Formula  Symmetry  Case  experiment  Functional  Remark  Theoretical VBM–CBM gap [eV]
rhombohedral SnSiGe2  R-3m  +2.25% biaxial strain in the (0001) plane  -  TPSS  -  0.00
monoclinic Ti2TaNbO8  Pm  +0.8% biaxial strain in the (100) plane  -  PBE  -  0.00
monoclinic GaAl2B2N5  Cm  -2% uniaxial strain along [001]  -  PBEsol  -  2.90
Mo2S3Se  -  atomically thin sheet, +1.5% uniaxial strain along a shortest lattice vector  -  HSE06@PBE  -  2.03
orthorhombic RuRhCo2Al4  Pmm2  +0.5% uniaxial strain along [001]  -  PBEsol  -  0.00
SnSSe  -  atomically thin sheet  -  HSE03  -  1.49
FeCoNi  Amm2  -  -  PBEsol  -  0.00
cubic PbCaFeNbO6  F-43m  -  -  r²SCAN  -  0.91
tetragonal YGaAl2N4  P-42m  -  -  PBE  -  1.71
rock-salt MgS  -  -  -  revPBE  -  2.83
3R-WS2  R3m  at 0.5 GPa  WS2 (3R, R3m) at ambient pressure: optical gap = 2.07 eV  LDA  -  0.82
orthorhombic Mo3ReS8  Pmm2  -0.5% uniaxial strain along [100]  -  GFN1-xTB (tight binding)  -  0.00
rhombohedral Cd2SeTe  R3m  +3% biaxial strain in the (0001) plane  -  PBEsol  -  0.17
orthorhombic YNbCoAu  Amm2  at 6 GPa  -  SCAN  -  0.00
trigonal YGaN2  P3m1  -  -  GW (G0W0 from PBE)  -  1.47
2H-GaSb  -  -  GaSb (P63mc): band gap = 0.84 eV (nanostructure, monochromated valence EELS onset)  r²SCAN  -  0.37
In5AlN6  Pmm2  -  -  optB88-vdW  -  0.00
monoclinic LaSb3O8  Cm  -  -  PBEsol  -  1.46
trigonal KNaCl2  P-3m1  +1.5% biaxial strain in the (0001) plane  -  PBE0  -  6.96
rhombohedral AlGaSe3  R32  -  -  PBEsol  doubtful: the gap is so narrow that the bands may be crossed or inverted  0.04
monoclinic Ti2GaSeS2  C2  -1.2% uniaxial strain along [010]  -  PBEsol  -  0.00
monoclinic BiSbSeTe2  Cm  -0.8% uniaxial strain along [100]  -  r²SCAN+D3(BJ)  -  0.40
Hf3ZrO8  P-42m  -  -  LDA  -  4.27
cubic diamond (C)  -  -  band gap = 5.6 eV (diamond)  GW (G0W0 from LDA)  -  5.65
TiTaC2  P4/mmm  -  -  WC  -  0.00
zinc-blende AlP  F-43m  +2.25% shear strain between [110] and [001]  unstrained AlP (F-43m): band gap = 2.45 eV (300 K)  PBE0  -  2.81
rhombohedral PbSnO3  R32  -  PbSnO3 (Fd-3m): band gap = 2.8 eV (powder, UV-vis diffuse reflectance)  HSE06@PBE  -  2.56
SnGe3Si2N8  Pm  -0.5% uniaxial strain along [100]  -  HSE06@PBE  -  3.59
wurtzite BP  P6_3mc  -1% biaxial strain in the (0001) plane  unstrained BP (phase not stated): band gap = 2.1 eV (indirect, approximate)  PBE0  -  2.35
monoclinic CdZnMo2O8  P2  +1.6% biaxial strain in the (100) plane, other dimensions held  -  PBE0@PBE  -  4.75
hexagonal YScO3  P6_3/mmc  -  YScO3 (amorphous): band gap = 6.0 eV (film)  SCAN  -  3.66
trigonal InAlN2  P3m1  +1% uniaxial strain along [0001]  Al0.5In0.5N (alloy, wurtzite, P63mc): optical gap = 2.56 eV (film, sputtered on sapphire, degenerate n-type 10^20-10^21 cm-3, Burstein-Moss shifted)  PBE0  -  2.68